Computed values

formula & space group & case & theory & remark & result & experimental value \\
\hline
Ru2GaP & P4/mmm & - & DFT (PBEsol) & - & lowest zone-centre optic mode frequency (negative when imaginary) 114.1 cm-1; basal-plane resistivity due to electron-phonon scattering at 300 K 5.559 micro-ohm cm; c-axis ρ_e-ph at 300 K 8.559 micro-ohm cm; electron-phonon coupling constant λ 0.238; electronic mean free path at T = 300 K 21.29 nm & - \\
AgCuIn2Se4 & I-4 & - & DFT (PBEsol) & - & calculated band-gap energy 0.00 eV & AgCuIn2Se4 (alloy, I-42d): band gap 1.14 eV (film, optical absorption) \\
CdMgZn3S2Te3 & Cm & - & PET-OMAD-S+D3(BJ) (machine-learned potential) & - & transverse wave speed c_T in a polycrystalline solid 1.988 km/s; Debye temperature Θ_D from the average sound velocity 226.6 K & - \\
AgCu & P63/mmc & - & optB88-vdW & - & lowest zone-centre optic mode frequency (negative when imaginary) 91.93 cm-1 & - \\
Cd2Zn2SSe3 & P3m1 & - & DFT (r2SCAN) & - & lowest zone-centre optic mode frequency (negative when imaginary) 29.04 cm-1; mean κ_lat (T = 300 K) 5.712 W m⁻¹ K⁻¹; κ_L perpendicular to c at 300 K 6.513 W m⁻¹ K⁻¹; c-axis κ_lat at 300 K 4.110 W m⁻¹ K⁻¹; mean phonon thermal conductivity κ_ph at 300 K, excluding phonon-isotope scattering 5.906 W m⁻¹ K⁻¹ & - \\
CsO4Br & F-43m & - & DFT (PBEsol) & - & polycrystalline Poisson's ratio ν (Hill average) 0.276; polycrystalline longitudinal sound velocity 2.398 km/s; transverse wave speed c_T in a polycrystalline solid 1.335 km/s; Debye temperature Θ_D from the average sound velocity 157.2 K & - \\
Ni5Pb & Cmmm & - & DFT (r2SCAN) & - & total magnetic moment per atom 0.36 μ_B/atom & - \\
KInCl3 & R3 & - & DFT (r2SCAN) & - & formation energy -1.66 eV/atom & - \\
Ge2SSe2Te & P3m1 & constrained to the Pt2SSe2Te lattice & r²SCAN+rVV10 & without LO-TO splitting & top zone-centre optical mode 282 cm-1 & - \\
PtAg2In & I-4m2 & - & SevenNet-0 (machine-learned potential) & doubtful: it relaxed to a cell whose proportions differ from the given one's by over 8% & C44 35.81 GPa; polycrystalline Poisson's ratio ν (Hill average) 0.412; polycrystalline longitudinal sound velocity 3.462 km/s; transverse wave speed c_T in a polycrystalline solid 1.341 km/s; Debye temperature Θ_D from the average sound velocity 173.1 K & - \\
WAlO4 & Cmmm & -1.5% uniaxial strain along [001] & DFT (r2SCAN) & - & mean density of states in a window of roughly ±0.2 eV centred on E_F 0.158 states/eV per atom; E_strain 2.861 meV per atom; σ (uniaxial, tension positive) -6.134 GPa & - \\
BaScAu2Ga2 & P-3m1 & - & DFT (PBEsol) & - & volume per atom 22.5 Å3/atom & - \\